According to DFT (LDA), face-centered cubic Ti has a volume of 16.1 Å³ per atom. In experiments on Ti (P63/mmc), the volume is 17.66 Å³/atom (diffraction).
According to LDA (VWN), B2 CoAl (in the CoFe lattice) has a magnetic moment of 0.00 μ_B/atom.
At the DFT (LDA) level, LuInTa₂O₈ (No. 3) (-1.5% isotropic strain within the (001) plane) shows a m_e* of 2.15 mₑ.
According to DFT-PBE, TaNb₂VO₁₀ (No. 6) (+2.4% axial strain along [010] at fixed cross-section) has an elastic strain energy of 6.454 meV per atom and an applied uniaxial stress (σ > 0 for tension) of 6.517 GPa.
According to DFT-PBE, GeHf₅N₈ (No. 6) has a ΔH_f of -1.19 eV/atom.
At the DFT-PBEsol level, LaSb5O12 (R-3m) shows a lattice parameter a of 7.309 Å, a c-axis length of 16.46 Å, a ρ_calc of 6.147 g/cm3, an average nearest-neighbor distance ⟨d_NN⟩ of 2.027 Å, a d_min(O–first shell) of 1.990 Å and a maximum first-shell O–neighbour separation r_max of 1.990 Å. Measurements on it find a = 7.271, c = 16.467 Å (293 K, diffraction).
According to DFT-PBEsol, SrV₂O₆ (No. 225) (remark: doubtful: it includes the strain energy of another functional's geometry) has a ΔH_f of -2.51 eV/atom.
At the MS2 level, In₃P₂As (No. 119) (remark: doubtful: it includes the strain energy of another functional's geometry) shows a ΔH_f of -0.23 eV/atom.